hilgardite-type Eu2B5O9Br: calculated and measured properties

Density. Measurements give 4.53 g/cm³ (single crystal, measured density). Calculations give 4.55 g/cm³ with r2SCAN meta-GGA.

Volume. Experiment gives 12.48 Å³/atom (diffraction). Calculations give 12.48 Å³/atom with r2SCAN meta-GGA.